Calculated properties

1. WTlBr6 (C2/c): r2SCAN+U+rVV10 theoretical smallest valence-to-conduction band separation at the same k-point 1.09 eV, theoretical Eg (with SOC) 1.04 eV
2. V2SrO2F8 (C2/m): r2SCAN+rVV10 theoretical smallest valence-to-conduction band separation at the same k-point 3.64 eV
3. Bi2YO4Cl (P4/mmm): DFT-r2SCAN theoretical smallest valence-to-conduction band separation at the same k-point 2.16 eV, theoretical Eg (with SOC) 1.68 eV [expt.: band gap = 2.5 eV (powder, diffuse reflectance)]
4. Ti4O3F9 (C2): r2SCAN+U theoretical smallest valence-to-conduction band separation at the same k-point 0.36 eV
5. AuCeSrTeSe2 (C2/m): r2SCAN+rVV10 theoretical smallest valence-to-conduction band separation at the same k-point 0.85 eV
6. NbNaS6 (Cc): DFT-r2SCAN theoretical smallest valence-to-conduction band separation at the same k-point 1.93 eV
7. half-Heusler IrZrAs: DFT-r2SCAN theoretical smallest valence-to-conduction band separation at the same k-point 0.66 eV, theoretical Eg (with SOC) 0.48 eV
8. Ce2NCl3 (Ibam): r2SCAN+U theoretical smallest valence-to-conduction band separation at the same k-point 1.97 eV
9. SrLaCuS3 (Pnma): DFT-r2SCAN theoretical smallest valence-to-conduction band separation at the same k-point 1.35 eV [expt.: SrLaCuS3 (alloy, Pnma): band gap = 1.86 eV (diffuse reflectance)]
10. SnCsS3 (P-1): r2SCAN+rVV10 theoretical smallest valence-to-conduction band separation at the same k-point 2.15 eV, theoretical Eg (with SOC) 2.01 eV [expt.: band gap = 2.44 eV (triclinic)]
11. La3NS3 (Pnma): DFT-r2SCAN theoretical smallest valence-to-conduction band separation at the same k-point 1.71 eV
12. NdAlO3 (R-3c): DFT-r2SCAN (remark: 4f levels left out) theoretical smallest valence-to-conduction band separation at the same k-point 4.80 eV
13. CuYBaSe3 (Cmcm): r2SCAN+rVV10 theoretical smallest valence-to-conduction band separation at the same k-point 1.44 eV
14. Bi5LaO9 (Cm): DFT-r2SCAN theoretical smallest valence-to-conduction band separation at the same k-point 1.67 eV, theoretical Eg (with SOC) 1.61 eV
15. BaSb2O4 (C2/m): r2SCAN+rVV10 theoretical smallest valence-to-conduction band separation at the same k-point 3.37 eV, theoretical Eg (with SOC) 3.27 eV
16. Na2Li(NH2)3 (P42/m): DFT-r2SCAN theoretical smallest valence-to-conduction band separation at the same k-point 3.18 eV
17. Ta12WO33 (C2): DFT-r2SCAN theoretical smallest valence-to-conduction band separation at the same k-point 3.16 eV, theoretical Eg (with SOC) 2.79 eV
18. In3SbO7 (Cmcm): DFT-r2SCAN theoretical smallest valence-to-conduction band separation at the same k-point 1.48 eV, theoretical Eg (with SOC) 1.33 eV
19. Bi3LuO6 (R-3): DFT-r2SCAN theoretical smallest valence-to-conduction band separation at the same k-point 2.90 eV, theoretical Eg (with SOC) 2.50 eV
20. Mg6NiO8 (Fm-3m): r2SCAN+U theoretical smallest valence-to-conduction band separation at the same k-point 2.42 eV
21. strontium copper oxychloride (Sr2CuO2Cl2) (I4/mmm): DFT-r2SCAN theoretical smallest valence-to-conduction band separation at the same k-point 1.25 eV
22. LiPr2C2N4F3 (C2/c): DFT-r2SCAN (remark: 4f levels left out) theoretical smallest valence-to-conduction band separation at the same k-point 4.26 eV
23. Ir2Ba3H12 (P-3m1): DFT-r2SCAN theoretical smallest valence-to-conduction band separation at the same k-point 3.56 eV, theoretical Eg (with SOC) 3.18 eV
24. MnZn4O5 (P3m1): r2SCAN+U theoretical smallest valence-to-conduction band separation at the same k-point 0.56 eV
25. ZnCuYP2 (P3m1): DFT-r2SCAN theoretical smallest valence-to-conduction band separation at the same k-point 0.94 eV
26. LuLiCs2Cl6 (Fm-3m): r2SCAN+rVV10 theoretical smallest valence-to-conduction band separation at the same k-point 5.78 eV
27. AlGaZnTe4 (I-4): r2SCAN+rVV10 theoretical smallest valence-to-conduction band separation at the same k-point 2.06 eV, theoretical Eg (with SOC) 1.24 eV
28. SrPdF6 (R-3): DFT-r2SCAN theoretical smallest valence-to-conduction band separation at the same k-point 2.77 eV
29. cubic elpasolite cesium sodium yttrium fluoride: DFT-r2SCAN theoretical smallest valence-to-conduction band separation at the same k-point 8.10 eV
30. rock-salt zinc oxide (Fm-3m): DFT-r2SCAN theoretical smallest valence-to-conduction band separation at the same k-point 3.01 eV [expt.: ZnO (P63mc): band gap = 3.34 eV]
31. phoenicochroite (basic lead chromate): DFT-r2SCAN theoretical smallest valence-to-conduction band separation at the same k-point 2.17 eV, theoretical Eg (with SOC) 1.95 eV [expt.: Pb2CrO5 (C2/m): band gap = 2.4 eV (film, spectral photoconductivity)]
32. BaMo2O16P4 (P2_1/c): r2SCAN+U theoretical smallest valence-to-conduction band separation at the same k-point 2.70 eV